1. LiZn2InO4 (I-42m): r2SCAN meta-GGA volume 12 Å³/atom
2. CaTe$_3$Y$_2$ (P$\bar{3}$m1, No. 164): r2SCAN meta-GGA formation energy -1.7 eV/atom
3. Hf$_3$O$_8$Ti (I$\bar{4}$2m, No. 121): HSE06 hybrid DFT volume 11 Å³/atom
4. niobium subcarbide (P$\bar{3}$m1, No. 164): DFT-LDA density of states within about 0.2 eV of the Fermi level 0.489 states/eV per atom, mean Fermi velocity 2.894 10⁵ m/s
5. Si$_4$SrY (I$\bar{4}$m2, No. 119), in the SrYAl$_4$ lattice: r2SCAN meta-GGA lowest optical phonon at the zone centre (negative if imaginary) 77.40 cm⁻¹
6. Al$_5$C$_3$N (P6$_3$mc, No. 186): evGW0@r²SCAN calculated smallest direct gap 2.562 eV
7. CIn$_2$Sc$_4$ (I4/mmm, No. 139): r²SCAN+rVV10 formation energy -0.6 eV/atom
8. BiLa$_2$O$_2$ (I4/mmm, No. 139), biaxially strained by +0.8% in the (001) plane: r2SCAN meta-GGA calculated band gap 0.0 eV
9. ScAlN2 (R-3m), +1% biaxial strain in the (0001) plane: r²SCAN-L volume 10 Å³/atom
10. N$_3$ScW (P2$_1$/m, No. 11), in the YWN$_3$ lattice: WC calculated smallest direct gap 1.354 eV
11. HfO$_8$TiZr$_2$ (Cmmm, No. 65): DD-PBE0 calculated smallest direct gap 4.247 eV
12. t-selenium, ε$_{biax}$ = -3% in the (0001) plane, all other strains zero: SOGGA calculated smallest direct gap 0.807 eV [lab value: unstrained Se (P3221): smallest direct gap = 1.95 eV (at an unstated temperature)]
13. CsF$_6$FrPb$_2$ (Fm$\bar{3}$m, No. 225), biaxially strained by -1.6% in the (111) plane: HSE06 hybrid DFT calculated band gap 3.8 eV
14. Co$_2$NiP$_6$Si$_3$ (C2, No. 5): r2SCAN meta-GGA density 3.736 g/cm³, mean distance to the nearest neighbour 2.180 Å, lattice constant a 11.80 Å, lattice constant b 4.969 Å, lattice constant c 7.305 Å, β of the conventional cell 112.0 °
15. AgNaTe (F$\bar{4}$3m, No. 216): AM05 hole mass (harmonic mean over directions) 0.188 m_e, shear modulus (Hill average) 12.00 GPa, Young's modulus (Hill average) 31.96 GPa, elastic constant C11 46.02 GPa, elastic constant C12 24.44 GPa
16. CdS$_4$Zn$_3$ (R3m, No. 160), pressurized to 0.5 GPa: HSE12 calculated smallest direct gap 3.039 eV [lab value: Cd0.25Zn0.75S (alloy, P63mc): band gap = 3.2 eV (film, optical absorption)]
17. Mg2SnSiN4 (I-4): HSE06 hybrid DFT calculated smallest direct gap 3.713 eV
18. PtTa (Cmcm, No. 63): PET-OMAD-S (machine-learned potential) bulk modulus 244 GPa
19. Na2SnTeO6 (R3), +2% uniaxial strain along [0001]: MGGAC calculated smallest direct gap 3.892 eV
20. YNiB2 (Amm2), at 4 GPa: r2SCAN meta-GGA longest distance from Y to its first shell of neighbours 3.109 Å, change in volume -2.845 %
21. Ga5AlP4Bi2 (#25): PET-OMat-S (machine-learned potential) volume 25 Å³/atom
22. tetraindium tritelluride (R$\bar{3}$m, No. 166): DFT (PBEsol) formation energy -0.2 eV/atom [lab value: In4Te3 (Pnnm): formation enthalpy = -235.5 kJ/mol (powder, 298.15 K, bomb calorimetry of the reaction with Te to InTe)]
23. AgAs$_2$Bi$_2$Hg (Pm, No. 6): HSE06 hybrid DFT formation energy 0.1 eV/atom
24. Y2ZnC (P63/mmc): PET-OMat-S (machine-learned potential) bulk modulus 55 GPa
25. sodium hexafluoroniobate (Fm$\bar{3}$m, No. 225): DFT (PBEsol) formation energy -3.2 eV/atom
26. CdSb$_2$ (I4$_1$22, No. 98), biaxially strained by +1.5% in the (110) plane: DFT-LDA volume 31 Å³/atom
27. Al$_4$InN$_5$ (R$\bar{3}$m, No. 166), pressurized to 4 GPa: HSE06 hybrid DFT calculated band gap 4.4 eV [lab value: Al0.8In0.2N (alloy, P63mc): band gap = 4.44 eV (film, in the basal plane, 300 K, spectroscopic ellipsometry)]
28. Ga$_2$Ni$_3$Y (Cmmm, No. 65): r2SCAN meta-GGA resistivity at 300 K 17 μΩ cm
29. Hg$_3$S$_2$Te$_2$Zn (Pmm2, No. 25), biaxially strained by +1.2% in the (001) plane: r²SCAN+D3(BJ) energy relative to the unstrained cell 1.131 meV/atom, mean in-plane stress, positive in tension 0.531 GPa
30. MgAgZn2 (I-4m2): DFT-LDA volume 15 Å³/atom
31. Cu2ZnPbS2Se2 (Fmm2): r2SCAN meta-GGA lowest optical phonon at the zone centre (negative if imaginary) 59.74 cm⁻¹
32. CHfSZr (P6$_3$mc, No. 186): HSE06 hybrid DFT density of states within about 0.2 eV of the Fermi level 0.171 states/eV per atom